Simulation summary

crystal; symmetry; case; experiment; method; remark; result
nickel (Ni); Fm3̄m; (001) face, film thickness 10.6 Å; -; DFT (PBEsol); -; "spin polarisation near the Fermi level -81.77 %; maximum spin magnetic moment on a single atom 0.728 μB"
HfSnO₄; Cmmm; (010) face, film thickness 6.9 Å; -; DFT (PBEsol); -; E_vac − E_CBM 5.03 eV
ordered Sn₀.₅Ge₀.₅O₂; Pmn2₁; (100) face, film thickness 9.3 Å; -; PBE+D3(BJ); -; ionization potential 6.70 eV
Sc₂GeSb₂Se₇; P3̄m1; -; -; rev-vdW-DF2; -; "a 3.955 angstrom; lattice parameter c 22.42 angstrom"
ordered GaAs₀.₈Sb₀.₂; R3m; -; -; DFT (PBE); without LO-TO splitting; top zone-centre optical mode 255 cm⁻¹
GeSi₅; Imm2; -; -; DFT (PBE); -; "a 3.896 angstrom; cell parameter along the b axis 11.69 angstrom; lattice parameter c 5.509 angstrom"
scotlandite (lead sulfite); -; (010) face, film thickness 8.0 Å; -; MS2; doubtful: it includes the strain energy of another functional's geometry; surface formation energy 0.43 J m-2
ordered Ge₁.₅Si₁.₅N₄; P31c; substitutional Sb on the Si site (Sb_Si), site fraction 1/6; -; DFT-LDA; -; "M_tot per cell 0.945 μB; maximum spin magnetic moment on a single atom 0.165 μB"
ordered Mo₀.₅W₀.₅Se₂; C2/m; atomically thin sheet, number of layers: 1; -; r2SCAN+SOC; doubtful: it includes the strain energy of another functional's geometry; E_f -0.65 eV atom⁻¹
rock-salt sodium fluoride; Fm3̄m; (001) face, film thickness 9.0 Å; -; DFT-LDA; -; E_vac − E_CBM 1.21 eV
Mn₂FeCo₃Ni₆; Pmm2; substitutional Li on the Ni site (Li_Ni) (site 5 of 6), 16.7% Li doping; -; r2SCAN meta-GGA; -; "near-Fermi-level density of states (DOS, window half-width ≈ 0.4 eV) 0.673 states/eV per atom; spin polarisation near the Fermi level -55.56 %; M_tot per cell 18.89 μB; maximum spin magnetic moment on a single atom 3.639 μB"
zinc-blende ZnO; -; -; ZnO (P63mc): volume 11.90 Å³/atom (293 K, diffraction); AM05; -; mean atomic volume 11.8 Å3/atom
chromium sulfide bromide (CrSBr); Pmmn; atomically thin sheet, number of layers: 1; -; DFT-LDA; -; maximum spin magnetic moment on a single atom 2.709 μB
PtCdInZn; P4mm; -; -; DFT (PBE); doubtful: it includes the strain energy of another functional's geometry; energy relative to the composition-weighted average of PtCd₂Zn and PtIn₂Zn in their P4/mmm forms -50.17 meV per atom
V; Im-3m; (311) surface, 5.9 Å film; V (bcc, Im-3m): mean surface energy 2.5 J/m²; DFT (PBEsol); doubtful: it includes the strain energy of another functional's geometry; surface formation energy 3.17 J m-2
LiSi₂N₃; Cmc2₁; (110) face, film thickness 4.6 Å; -; MACE-MPA-0 (machine-learned potential); -; surface formation energy 1.69 J m-2